First-principles data

[DFT (PBE)] cubic Li4CoF7 [F-43m]: lattice parameter a = 8.365 Å, density ρ = 2.493 g/cm^3, mean nearest-neighbour distance = 1.855 Å, minimum first-shell distance around Li = 1.786 Å, maximum first-shell bond length around lithium = 1.894 Å
[PET-MAD-S 1.6 (machine-learned potential)] monoclinic BaZrSb6 [C2/m], (001) plane strained biaxially by +2.4%: strain-induced change in total energy = 6.025 meV atom⁻¹, average in-plane stress (σxx + σyy)/2 (tensile > 0) = 1.246 GPa
[MACE-MPA-0 (machine-learned potential)] cubic Sc4C3N [Pm-3m]: formation enthalpy = -0.59 eV per atom
[PBE+D3(BJ)] tetragonal gold(I) iodide (AuI) [P4_2/ncm], (001) in-plane biaxial strain of +4.5%, no out-of-plane cell relaxation: strain-induced change in total energy = 11.50 meV atom⁻¹, average in-plane stress (σxx + σyy)/2 (tensile > 0) = 1.105 GPa
[DFT (r2SCAN)] orthorhombic Ca4PSbO [Cmcm], ordered Amm2 structure with 78% unlike-atom pairs: electron band mass = 0.28 m₀
[rev-vdW-DF2] hexagonal NaC12 [P6/mmm]: formation enthalpy = -0.03 eV per atom
[DFT (r2SCAN)] tetragonal RuPt [P4/mmm]: average volume per atom = 14.4 Å3/atom
[rigid-ion Morse (force field)] BaSr2Ti3O9 [P-3m1], +1% biaxial strain in the (11-20) plane: strain-induced change in total energy = 2.631 meV atom⁻¹, average in-plane stress (σxx + σyy)/2 (tensile > 0) = 3.369 GPa
[rVV10] rhombohedral niobium ditelluride (NbTe2) [R3m], lattice parameters set to MoTe2 values: lowest Γ-point phonon frequency excluding acoustic modes (imaginary reported as negative) = 93.71 cm-1
[DFT (PBE)] cuprite copper(I) oxide, (110) plane strained biaxially by +0.8%: average volume per atom = 13.4 Å3/atom [lab value: unstrained Cu2O (Pn-3m): volume 12.97 Å³/atom (diffraction)]
[HSE06@PBE] monoclinic ordered Sn0.25Ge0.75S0.5Se0.5 [Pm]: calculated minimum direct energy gap = 1.561 eV
[DFT (PBEsol)] orthorhombic Al3P2As [Imm2]: low-frequency dielectric constant = 10.9